Calculated properties

GGA-PBEsol predicts that rhombohedral Br3 Cl3 K2 Ru1 (R3m) has a DOS within ~0.2 eV of E_F of 0.637 states/eV per atom, a spin polarisation near the Fermi level of -99.93 % and a maximum local spin moment of 1.394 μ_B.
optB88-vdW gives cubic SrTiO₃ (Pm3̄m) a V/N of 12.2 Å^3/atom. Measurements on it find a volume of 11.91 Å³/atom (diffraction).
GGA-PBEsol predicts that AlTaO4 (Cm) (Cm order with 50% unlike pairs) has a V/N of 12.7 Å^3/atom. In the lab, AlTaO4 (C2/m) shows a volume of 11.73 Å³/atom (diffraction).
RPBE gives orthorhombic PbHf₃Se₈ (lead hafnium selenide) (Cmmm) (+1.5% uniaxial deformation along [010]) a DOS within ~0.4 eV of E_F of 0.435 states/eV per atom.
LDA gives a freestanding sheet of P a CBM depth below vacuum of 4.47 eV.
GGA-PBE gives CdZnTe2 (P3m1) a formation energy of -0.44 eV per atom.
GGA-PBE gives hexagonal MoN (molybdenum nitride) (P6₃/mmc) (-4.5% uniaxial deformation along [0001]) a V/N of 9.9 Å^3/atom. Measurements on unstrained MoN (P63mc) find a volume of 10.01 Å³/atom (diffraction).
GGA-PBEsol gives a freestanding sheet of SnO (tin oxide) (uniaxial ε = -1% along the shortest lattice translation) an E_vac − E_VBM of 5.50 eV.
r²SCAN predicts that Co4CrSiO8 (C2) has a magnetic moment of 0.14 μ_B/atom.
MACE-MPA-0 (machine-learned potential) predicts that trigonal Ge1 O8 Ti3 (P3m1) (-1% biaxial strain parallel to (112̄0)) (remark: doubtful: the cells may differ in a second way, such as a distortion that only some of them made, so their differences needn't come from the stated change) has a V/N of 23.1 Å^3/atom.
PBE+D3 predicts that orthorhombic Al3 As2 P1 (Imm2) has a lowest zone-center optical phonon frequency (negative if imaginary) of 95.38 cm⁻¹.
PBE+U predicts that rhombohedral Ca₂LaFeO₆ (calcium lanthanum iron oxide) (R3̄) (-3.6% biaxial strain in (0001), no Poisson relaxation) has a maximum local spin moment of 3.018 μ_B.
GGA-PBE gives orthorhombic Dy₁₁V₄Hg₉ intermetallic (Cmmm) (remark: 4f levels left out) a calculated band gap on the k-point mesh, which may exceed the true gap (0 if below 0.1 eV) of 0.00 eV.
GGA-PBEsol predicts that monoclinic HfZr₃Ti₂N₆ (hafnium zirconium titanium nitride) (Cm) (+0.5% biaxial strain parallel to (001)) has a V/N of 11.0 Å^3/atom.
GGA-PBE gives HInO2 (Pa-3) (started as P213) (remark: doubtful: it includes the strain energy of another functional's geometry) a formation energy of -1.34 eV per atom.
mBJ gives Mg5Zn2O7 (R-3m) a calculated lowest direct bandgap of 5.124 eV.
GGA-PBEsol gives trigonal Al3 As1 P1 Sb1 (P3m1) (remark: doubtful: it includes the strain energy of another functional's geometry) a formation energy of -0.32 eV per atom.
GGA-PBEsol predicts that monoclinic HfTiV₂N₄ (hafnium titanium vanadium nitride) (P2/m) has a smallest first-neighbour distance of vanadium of 2.062 Å and a d_max from V to its first coordination shell of 2.110 Å.
LAK predicts that trigonal Cd3 Mg3 S1 Se5 (P3m1) (remark: doubtful: it includes the strain energy of another functional's geometry) has a formation energy of -1.15 eV per atom.
PET-OMat-S (machine-learned potential) predicts that hexagonal RbAu₄Cd₆ intermetallic (P6̄m2) has a compression modulus of 51 GPa.
GGA-PBE gives rhombohedral VAl₃O₆ (vanadium aluminum oxide) (R3) (-1% biaxial strain parallel to (0001)) an ε_⊥ (normal to the (0001) plane) of 0.641 %.
GGA-PBE gives rhombohedral Mo1 O12 Te3 (R3̄) (+1% biaxial strain parallel to (0001)) a cell length a of 10.59 Å, a lattice parameter c of 6.380 Å, a density ρ of 5.390 g/cm^3, a mean nearest-neighbour distance of 1.928 Å, a smallest first-neighbour distance of molybdenum of 1.910 Å and a d_max from Mo to its first coordination shell of 1.910 Å.
LDA predicts that rhombohedral Li2 Nb1 O6 Sb1 (R3̄) has a calculated lowest direct bandgap of 3.289 eV.
GGA-PBE gives rhombohedral As1 Ga1 In7 Sb7 (R3m) (-2.4% uniaxial deformation along [0001]) an energy difference ΔE with respect to the unstrained lattice of 3.977 meV per atom and a uniaxial stress (tension positive) of -1.508 GPa.